Calculated properties

| compound | symmetry | case | measured | theory | result |
|---|---|---|---|---|---|
| ordered Sc₀.₅Ga₀.₅N | P3m1 | under biaxial strain of -1% in the (0001) plane | - | r²SCAN | electron effective mass 0.23 electron masses |
| corundum-type In₂S₃ | - | - | - | GGA-PBEsol | hole mass (harmonic mean over directions) 0.678 m_e; shear modulus (Hill average) 24.84 GPa; Young's modulus (Hill average) 67.52 GPa; elastic constant C11 126.1 GPa; elastic constant C12 73.33 GPa |
| GaAl₂P₂Sb | P3m1 | ε_[0001] = +2%, uniaxial | - | DFT-LDA | volume 23 Å³ per atom |
| NbRuSi₂ | I4̄m2 | - | - | PET-OMat-S (machine-learned potential) | volume 14 Å³ per atom |
| rock-salt CaTe | - | under biaxial strain of +2% in the (001) plane | - | PBE+D3(BJ) | energy relative to the unstrained cell 7.721 meV/atom; mean in-plane stress, positive in tension 1.919 GPa |
| ordered Ga₀.₅Al₀.₅N | P3m1 | under biaxial strain of +1.2% in the (0001) plane | - | GGA-PBEsol | longitudinal speed of sound in a polycrystal 8.419 km/s; transverse speed of sound in a polycrystal 4.885 km/s; elastic Debye temperature 722.6 K |
| epsilon-Ti2N | P42/mnm | - | - | GGA-PBEsol | resistivity times mean free path, ρλ (along c) 7.519 10⁻¹⁶ Ω m² |
| TaSiC₂ | P3m1 | - | - | r2SCAN+D3(BJ)-ATM | volume 12 Å³ per atom |
| Cd₂BeSeTe₂ | I4̄m2 | - | - | GGA-PBEsol | lowest optical phonon at the zone centre (negative if imaginary) 39.00 cm⁻¹; mean lattice thermal conductivity at 300 K 6.011 W/(m K); lattice thermal conductivity across the c axis at 300 K 6.754 W/(m K); mean lattice thermal conductivity at 300 K with a single isotope of each element 6.174 W/(m K) |
| AlSb | F4̄3m | under biaxial strain of -3% in the (110) plane | unstrained AlSb (F-43m): shear modulus 31.9 GPa; unstrained AlSb (zincblende, F-43m): Young's modulus 79.4 GPa (isotropic polycrystal average), Poisson's ratio 0.33 | GGA-PBEsol | shear modulus (Hill average) 29.12 GPa; Young's modulus (Hill average) 75.68 GPa; energy relative to the unstrained cell 17.89 meV/atom; mean in-plane stress, positive in tension -3.338 GPa; Poisson's ratio (Hill average) 0.299 |
| Cd₃S₂Se | I4̄m2 | - | - | GGA-PBEsol | hole mass (harmonic mean over directions) 0.222 m_e |
| B₂NP | Cm | ε_[010] = +0.75%, uniaxial | - | PBE+D3 | volume 10 Å³ per atom |